With hybrid DFT (HSE06), we obtain for HfZrTi2Si2 [Cm] a calculated E$_{gap}$ of 0.00 eV.
With PET-OMAD-S (machine-learned potential), we obtain for CrFeB$_{8}$ [P2/m] a volume per atom of 7.1 Å³/atom.
With vdW-DF-cx, we obtain for TlInF2 [Imma] a CBM effective mass of 0.34 m_e.
Calculations on LiBiF6 [P312] with hybrid DFT (HSE06) yield a CBM effective mass of 1.04 m_e.
With DFT (LDA), we obtain for 1T-hafnium disulfide [P$\bar{3}$m1] (biaxial ε$_{∥}$ = +0.5%, (0001) plane) a frequency of the lowest Γ-point optical mode (negative values denote imaginary frequencies) of 154.8 cm-1.
With MACE-MPA-0 (machine-learned potential), we obtain for Sn$_{3}$Pb$_{5}$O$_{12}$ [P1] a formation energy from the elements of -1.37 eV/atom.
Calculations on NiZn$_{2}$Si [I$\bar{4}$m2] (constrained to the NiCu$_{2}$Si lattice) with DFT (r2SCAN) yield a magnetic moment per atom of 0.00 μB per atom.
With DFT (r2SCAN), we obtain for CsMg$_{4}$P$_{3}$ [P4/mmm] (remark: without LO-TO splitting) a maximum zone-center phonon frequency (no LO-TO splitting) of 364 cm-1.
Calculations on Al$_{4}$P$_{2}$AsSb [Amm2] (biaxial ε$_{∥}$ = -0.75%, (001) plane) with DFT (r2SCAN) yield a distance from P to its farthest first-shell neighbor of 2.437 Å and a lattice strain Δd/d$_{0}$ of the (001) planes of 0.707 %.
With DFT (r2SCAN), we obtain for CsSbO$_{2}$ [C2/c] a calculated E$_{gap}$ of 2.73 eV.
Calculations on Cd₄SSeTe₂ [I4̄2m] with DFT (LDA) yield a volume per atom of 29.5 Å³/atom.
Calculations on Cu2CdSiSe4 [Pmn21] (+1% uniaxial strain along [010]) with DFT (PBEsol) yield a calculated smallest valence-to-conduction band gap at the same k-point of 0.371 eV.
Calculations on Ga$_{5}$AsSb$_{4}$ [Imm2] with hybrid DFT (HSE06) yield a calculated smallest valence-to-conduction band gap at the same k-point of 0.650 eV. Measurements on GaAs0.2Sb0.8 (alloy, F-43m) find a band gap of 0.68 eV (polycrystal, 300 K, optical).
With SG4, we obtain for γ''-NbNi3 [I4/mmm] (+1% uniaxial strain along [110]) a volume per atom of 12.0 Å³/atom. Measurements on unstrained NbNi3 (I4/mmm) find a volume of 12.14 Å³/atom (diffraction).
With DFT (r2SCAN), we obtain for iron platinum (FePt) [P4/nmm] (remark: doubtful: it relaxed to a cell whose proportions differ from the given one's by over 8%) a volume per atom of 13.9 Å³/atom. In the lab, FePt (P4/mmm) shows a volume of 13.70 Å³/atom (diffraction).
Calculations on ScAlPAs [R3m] with hybrid DFT (HSE06) yield a calculated E$_{gap}$ of 1.57 eV.